First-principles data

TlNbO3 in R3m by r²SCAN+D3(BJ) => theoretical band gap 1.6 eV
K2SeI4 in No. 139 by DFT-PBEsol => low-frequency dielectric constant 9
SrMn2Sb2 in No. 139, 0.5 GPa by DFT (LDA) => maximum local spin moment 3.475 Bohr magnetons
Sr2CuO3 in Immm, -2% biaxial strain in the (010) plane by DFT-PBEsol => average volume per atom 14 A^3/atom [measured: unstrained Sr2CuO3 (Immm): volume 14.54 Å³/atom (diffraction)]
HfTiAgCu in P4mm by PET-OMat-S (machine-learned potential) => lowest q = 0 optical phonon frequency ν_opt (minus sign if imaginary) 114.6 cm-1
Be2Cd3S3Se2 in No. 160 by DFT-PBEsol (remark: doubtful) => average ε∞ 6.801, directionally averaged long-wavelength refractive index 2.608
HfNb3P4 in No. 221 by r²SCAN+rVV10+SOC => formation energy per atom -0.9 eV atom⁻¹
Zr2Ag3 in No. 129, +1% biaxial strain parallel to (100) by DFT-PBEsol => average volume per atom 19 A^3/atom
TiGe3C4 in No. 160 by PET-OMat-S (machine-learned potential) => elastic modulus C44 61.57 GPa, Poisson's ratio (Hill) 0.253, polycrystalline longitudinal sound velocity 7.383 km s⁻¹, polycrystalline shear wave velocity 4.245 km s⁻¹, Debye temperature derived from elastic moduli 604.4 K
Na2TlInBr4 in P2/m, -3% uniaxial strain along [100] by DFT-HSE06 => theoretical band gap 3.2 eV
Hf6Ga2C in No. 123, constrained to the Ti6Ga2C lattice by MACE-MPA-0 (machine-learned potential) (remark: without LO-TO splitting) => top zone-centre optical mode 713 cm-1
Ti2As in P-62m by PET-MAD-S 1.6 (machine-learned potential) => formation energy per atom -1.0 eV atom⁻¹
Ba2CuAgCd2S5 in No. 8 by DFT-PBEsol => hole conductivity effective mass (directional harmonic mean) 0.722 m_0, Hill-averaged shear modulus GH 20.88 GPa, isotropic Young's modulus in the Voigt–Reuss–Hill (VRH) scheme 54.64 GPa, maximum zone-centre phonon frequency ω_max of the modelled cell 300.1 cm-1, Ba2Cu2Cd2S5–Ba2Ag2Cd2S5 mixing energy (C2/m endmembers as reference) 1.030 meV atom⁻¹, Poisson's ratio (Hill) 0.308
huanzalaite (MgWO4), biaxially strained by +1.6% in the (001) plane, cell otherwise fixed by DFT-PBEsol => elastic strain energy 5.244 meV atom⁻¹, average in-plane stress (tensile positive) 4.577 GPa
WRu3Si4 in No. 146 by DFT-PBEsol => formation energy per atom -0.6 eV atom⁻¹
MnIn2 in No. 123 by DFT (LDA) => formation energy per atom 0.1 eV atom⁻¹
Nb4AlSnC2 in No. 187 by DFT-r2SCAN => phonon-induced electrical resistivity parallel to the basal plane at 300 K 19.55 μΩ-cm, 300 K lattice-scattering resistivity along c 140.1 μΩ-cm, EPC constant λ 0.651, average distance an electron travels between collisions at 300 K 5.367 nm
ordered PbS0.2Se0.6Te0.2 in No. 160 by DFT (LDA) => theoretical band gap 0.3 eV
TiNbC2 in No. 160 by SevenNet-0 (machine-learned potential) => average volume per atom 11 A^3/atom
Sr2NbO4 in No. 139, 20 GPa by TM => DOS near EF (about ±0.2 eV) 0.351 states/eV per atom
InGaO3 in Cmc21 by PBEsol+D3(BJ) (remark: doubtful: it relaxed to a cell whose proportions differ from the given one's by over 8%) => formation energy per atom -1.7 eV atom⁻¹
ZrTe in No. 187, +0.8% biaxial strain parallel to (10-10) by DFT-HSE06 => average volume per atom 24 A^3/atom [measured: unstrained ZrTe (P-6m2): volume 23.68 Å³/atom (diffraction)]
Rb2PdF5 in No. 123, -2.4% biaxial strain parallel to (100) by rev-vdW-DF2 => average volume per atom 19 A^3/atom
ordered GaSb0.25P0.75 in No. 215 by DFT-r2SCAN => average volume per atom 22 A^3/atom
CSi3 in No. 115 by DFT-PBEsol => average volume per atom 15 A^3/atom
RuRh2 in No. 139 by DFT-HSE06 => DOS near EF (about ±0.2 eV) 0.721 states/eV per atom, average vF 7.111 10⁵ m/s
L10 MnPd, -0.75% [110] uniaxial strain by LDA (VWN) => DOS near EF (about ±0.4 eV) 0.598 states/eV per atom, maximum local spin moment 3.797 Bohr magnetons [measured: unstrained MnPd (CuAuI type, P4/mmm): ordered moment 4.4 μB (for Mn, 298 K, neutron diffraction)]
BaCdCu2Zn in I-4m2 by DFT-PBEsol (remark: doubtful: it relaxed to a cell whose proportions differ from the given one's by over 8%) => elastic modulus C33 75.23 GPa, elastic modulus C44 24.28 GPa, Poisson's ratio (Hill) 0.373, polycrystalline longitudinal sound velocity 3.296 km s⁻¹, polycrystalline shear wave velocity 1.483 km s⁻¹, Debye temperature derived from elastic moduli 180.9 K
CSe2 in No. 20 by r²SCAN+D3(BJ) => average volume per atom 20 A^3/atom
Mg3STe2 in No. 44 by DFT-HSE06 => average volume per atom 30 A^3/atom
B3As2Sb in No. 156 by DFT-r2SCAN => Debye temperature derived from elastic moduli 600.7 K
Cs2Mg2Si2O7 in No. 162 by DFT-r2SCAN => average electron effective mass 0.39 m_0